First-principles data

Task: estimate the r2SCAN+rVV10 result for MnSi2Se4 (space group R-3m, #166).
Answer: layer exfoliation energy 20.6 meV/Å^2 and exfoliation energy without dispersion correction 4.18 meV/Å^2

Q: What does r2SCAN+rVV10 give for 4Hc-tantalum(IV) selenide?
A: The theoretical density is 8.41 g/cm3.
When TaSe2 (α) is measured, the density is 8.6 g/cm³.

Task: estimate the r2SCAN+U result for monoclinic FePO4 (space group P21/c).
Answer: compression modulus 59 GPa
Measurements on FePO4 (P3121) find a bulk modulus of 24.2 GPa (high-pressure neutron powder diffraction).

Q: What does DFT (r2SCAN) give for Sc11Ge10(211) (space group I4/mmm, #139)?
A: The work function is 3.60 eV.

Task: estimate the DFT (r2SCAN) result for CoMn3 (space group Immm, #71).
Answer: mean atomic volume 12.9 A^3/atom

Task: estimate the DFT (r2SCAN) result for the (100) surface of LaDyO3 (space group Pnma) (remark: 4f levels left out).
Answer: E_vac − E_VBM 5.39 eV

Task: estimate the DFT (r2SCAN) result for Ca12RhV7O32 (space group P1).
Answer: shear modulus of elasticity 32 GPa and E-modulus 86 GPa

Task: estimate the DFT (r2SCAN) result for Sc2YSbTe3(001) (space group P2_1/m, #11) (remark: on (001), O next to Y, H to Te and Y, at a higher saddle than the lowest, with the bond at 1.70 Å).
Answer: energy of the H2O dissociation transition state with the r2SCAN functional 0.094 eV

Task: estimate the r2SCAN+rVV10 result for La3AlBr3 (space group Pm-3m).
Answer: magnetization M 0.00 μ_B/atom

Task: estimate the r2SCAN+rVV10 result for Bi3O2S3 (space group I4/mmm, #139).
Answer: mean atomic volume 20.6 A^3/atom
When it is measured, the volume is 20.31 Å³/atom (diffraction).

Task: estimate the r2SCANh result for Ta8Mg15PbN24 (space group P1, #1).
Answer: mean atomic volume 13.4 A^3/atom

Task: estimate the r2SCAN+rVV10 result for Ca5Ni9P7 (space group P-6).
Answer: E_form -0.85 eV atom⁻¹

Q: What does DFT (r2SCAN) give for the (10-10) surface of CoRh3Al10 (space group P63/mmc) (no spin)?
A: The surface energy per unit area is 1.66 J/m^2.

Q: What does DFT (r2SCAN) give for Bi3Ni2 (space group C2/m, #12)?
A: The compression modulus is 57 GPa.

Task: estimate the r2SCAN+rVV10 result for Mg(ClO4)2·2H2O (space group C2/m).
Answer: magnetization M 0.00 μ_B/atom

Q: What does DFT (r2SCAN) give for ZrSr7Si6O21(01-12) (space group R-3, #148)?
A: The surface energy per unit area is 1.22 J/m^2.